DFT results

At the r2SCAN meta-GGA level, Cs2NaInH6 (Fm-3m, no. 225) (gap: G0W0, wavelength: 589, thickness: 500) shows a calculated Kane energy at the minimum direct band gap of 0.00 eV.
At the DD-r2SCANH with spin-orbit coupling level, CsLuOF2 (P4/mmm, no. 123) shows a calculated energy band gap of 7.1 eV.
At the r2SCAN+rVV10 level, monoclinic NaSbS2 (C2/c) shows a shear elastic modulus of 17 GPa and a modulus of elasticity of 43 GPa.
At the HSE06 hybrid DFT level, MgSnAsP (Pna21) shows a calculated direct band gap of 1.80 eV.
According to r2SCAN meta-GGA, Lu2HfO5 (P-1, no. 2) has a calculated density of 9.88 g cm⁻³, an energy relative to competing phases of 32 meV/atom and an E_coh of 7.48 eV per atom.
According to a Pourbaix diagram (r2SCAN+U, with tabulated energies of ions and oxides), Na3Ni4O8 (P1, no. 1) (pH: 14) has an aqueous decomposition free energy ΔG_pbx at 1.6 V and pH 14 of 0.12 eV per atom, a fraction of atoms, not counting oxygen and hydrogen, that pass into solution or the gas phase at pH 14 and a potential of 1.6 V of 24 % and a volume of oxygen-bearing solid decomposition products relative to the original volume at 1.6 V and pH 14 of 1.0.
According to DFT (PBE), CeMgPt (P-62m) has a calculated density of 8.88 g cm⁻³, an energy relative to competing phases of -56 meV/atom, an E_coh of 4.63 eV per atom and a DOS at EF of 2.04 per eV per atom.
At the r2SCAN meta-GGA level, Rb2Au7 (P-3m1, no. 164) shows an enthalpy of formation of -0.1 eV per atom.
At the r2SCAN+rVV10 level, K3CoO4 (I-42m, no. 121) shows a V/N of 17 Å^3/atom.
At the DFT (PBE) level, LaFePd4 (Cmmm) shows a calculated density of 9.33 g cm⁻³, an energy relative to competing phases of 50 meV/atom, an E_coh of 4.50 eV per atom and a DOS at EF of 0.63 per eV per atom.
At the r2SCAN meta-GGA level, RbBeH3 perovskite shows a shear elastic modulus of 45.5 GPa and a modulus of elasticity of 105 GPa.
According to a test of r2SCAN+U+rVV10's magnetic order (no splitting calculated), LiFe2Br6 (Pnnm, no. 58) has an average altermagnetic splitting ⟨ΔE⟩ from HSE06 of 0.000 eV.